At the DFT (LDA) level, LaTi₂Al₂₀ (Fd-3m, No. 227) shows a volume of 16.6 Å³/atom. Measurements on it find a volume of 17.52 Å³/atom (298 K, diffraction).
According to B3LYP, ScNi₂ (Fd-3m, No. 227) has a spin moment of Sc of 0.00 μB and a spin moment of Ni of 0.00 μB.
At the HSE06+D3 level, C15 ZrMo₂ shows an isotropic shear modulus of 74.2 GPa, an isotropic Young's modulus of 201 GPa, an isotropic Poisson's ratio of 0.351, an elastic constant C11 of 309 GPa, an elastic constant C12 of 182 GPa and an elastic constant C13 of 182 GPa. Experimentally, ZrMo2 (Fd-3m) has a shear modulus of 66.1 GPa (C15 Laves, polycrystal, corrected for porosity, sample contains 5% Mo, pulse-echo ultrasound).
According to revPBE, La2O2(SO4) (C2/c) has a volume of 14.4 Å³/atom.
According to LC-ωPBE, rock-salt rubidium bromide (Fm-3m, No. 225) (cell and ions relaxed in r2SCAN+rVV10) has a calculated band gap of 10.63 eV. Experiment gives RbBr (Fm-3m) a band gap of 7.4 eV (rocksalt).
At the revPBE level, YCu (Pm-3m) shows a volume of 21.6 Å³/atom.
At the DFT (PBEsol) level, YAu₃ (Pmmn, No. 59) shows a formation energy of -0.73 eV/atom.
At the DFT (PBE) level, diopside (calcium magnesium metasilicate) shows an isotropic shear modulus of 62.7 GPa, an isotropic Young's modulus of 155 GPa, an isotropic Poisson's ratio of 0.236, an elastic constant C11 of 183 GPa, an elastic constant C12 of 62.0 GPa and an elastic constant C13 of 50.1 GPa. As measured, it has a shear modulus of 67 GPa (pyroxene, 300 K), a Young's modulus of 160.3 GPa (diopside, isotropic mean value for mineral) and a Poisson's ratio of 0.26 (diopside, isotropic mean value for mineral).
At the HSE06+D3 level, NaCl-type sodium iodide (remark: of the electrons alone, at long wavelengths) shows a refractive index of 1.82 and a birefringence of 0.000. In experiments on NaI (Fm-3m), the refractive index is 1.85 (298 K, Tl-activated).
At the r2SCAN+rVV10 level, chalcopyrite silver gallium sulfide shows a volume of 21.2 Å³/atom. Experimentally, it has a volume of 21.30 Å³/atom (diffraction).
At the r2SCAN+D4 level, orthorhombic BaI2 (Pnma) shows a formation energy of -2.10 eV/atom. When it is measured, the formation enthalpy is -144 kcal/mol (PbCl2 type, 298 K).
At the hybrid DFT (HSE06) level, alpha-molybdenum trioxide (Pnma, No. 62) (cell and ions relaxed in r2SCAN+rVV10) shows a calculated band gap of 3.27 eV. As measured, it has a band gap of 3.2 eV (orthorhombic alpha-MoO3).